Calculated properties

crystal & space group & experimental value & method & atomic volume [Å3/atom] \\
\hline
TiPtS4 & P2/m & - & PBE+D3(BJ) & 18.2 \\
NiFe₂Ca₄C₅ & C2/m & - & PBE & 16.0 \\
simple cubic elemental antimony & - & volume = 31.55 Å³/atom (diffraction) & LDA & 28.4 \\
LiNi3AlO5 & C2/m & - & PBE+U & 8.9 \\
wurtzite InSb & P63mc & InSb (F-43m): volume = 34.12 Å³/atom (diffraction) & PET-OMAD-S (machine-learned potential) & 34.6 \\
γ-CuTi & P4/nmm & volume = 14.22 Å³/atom (diffraction) & PET-OMat-S (machine-learned potential) & 14.3 \\
In₂PAs & P4̄m2 & - & SevenNet-l3i5 (machine-learned potential) & 28.0 \\
Ga₆NiFe₂Y & Pmmn & - & PBE & 16.0 \\